Simulation summary

compound	space group	case	functional	volume [Å³ per atom]	experiment
cubic La	Im-3m	under 2 GPa pressure	HSE	37	La (Fm-3m) at ambient pressure: volume = 37.13 Å³/atom (diffraction)